At the HISS level, Cs2SrCaAs2 (space group P-4m2) shows a theoretical band-gap energy of 2.12 eV.

According to r²SCAN0, ordered Ba₀.₂Ca₀.₈O (space group C2/m) has a theoretical band-gap energy of 5.68 eV.

At the DFT-HSE06 level, MgIn₂GeN₄ (space group I4̄2m) shows a theoretical band-gap energy of 1.99 eV.

According to r²SCANh, KNa₂Au₃BiSb (space group R3m) has a theoretical band-gap energy of 0.62 eV.

According to DFT-HSE06, BiSbF₆ (space group Amm2) has a theoretical band-gap energy of 5.69 eV.

At the DFT-HSE06 level, paramontroseite VO₂ (-1.2% biaxial strain in the (010) plane) (remark: doubtful) shows a theoretical band-gap energy of 1.19 eV. In the lab, unstrained VO2 (P21/c) shows a band gap of 0.6 eV (298 K).

At the SCAN+rVV10 level, TiSn₃O₈ (space group C222) shows a theoretical band-gap energy of 3.30 eV.

At the revPBE0 level, α-BeO shows a theoretical band-gap energy of 10.32 eV. Measurements on it find a band gap of 10.59 eV (ground-state structure, not zinc-blende).

According to MS2, MgAg₂GeSSe₃ (space group Cm) has a theoretical band-gap energy of 0.66 eV.

According to DFT-HSE06, Ru₃PtGeSi₃ (space group P4mm) has a theoretical band-gap energy of 0.00 eV.

At the DFT-HSE06 level, ZnIn₂S₂Se₂ (space group P1) (at 6 GPa) shows a theoretical band-gap energy of 2.26 eV.

At the HISS level, CoPdSi₂ (space group Pmc2₁) shows a theoretical band-gap energy of 0.00 eV.

At the DFT-r2SCAN level, ZnTiN2 (space group I-42d) shows a theoretical band-gap energy of 1.98 eV.

At the rVV10 level, CaZnAsI (space group R-3m) shows a theoretical band-gap energy of 0.40 eV.

According to DFT-PBEsol, Zr₈CoNi₃ (space group P422) has a theoretical band-gap energy of 0.00 eV.

According to DD-r²SCANH, NaK₂Br₃ (space group I4/mmm) (on the lattice of NaK2Cl3) has a theoretical band-gap energy of 7.69 eV.

At the optPBE-vdW level, V₅Os (space group Cmmm) shows a theoretical band-gap energy of 0.00 eV.

According to TASK, MgO₂ (space group Pa3̄) (-1% biaxial strain in the (001) plane) has a theoretical band-gap energy of 5.21 eV. Experimentally, MgO2 (Pa-3) has an optical gap of 4.41 eV (nanostructure, UV-Vis absorption).

According to HISS, VSb₂ (space group I4/mcm) (-3% biaxial strain in the (110) plane, other dimensions held) has a theoretical band-gap energy of 0.00 eV.

At the DFT-r2SCAN level, Sc₂S₂Te (space group Immm) (+1.5% biaxial strain in the (100) plane) shows a theoretical band-gap energy of 1.05 eV.

According to DFT-PBEsol, BeSe (space group P4₂/mnm) has a theoretical band-gap energy of 2.72 eV. When BeSe (F-43m) is measured, the band gap is 4.0 eV.

At the LDA+U level, Sr3Mn2O8 (space group R-3m) shows a theoretical band-gap energy of 1.56 eV.

According to ωB97X, HgGa₂S₂Se₂ (space group C2) (+1.5% shear strain between [100] and [010]) has a theoretical band-gap energy of 6.41 eV.

According to DD-r²SCANH, RbSbO₂ (space group C2/c) has a theoretical band-gap energy of 4.43 eV.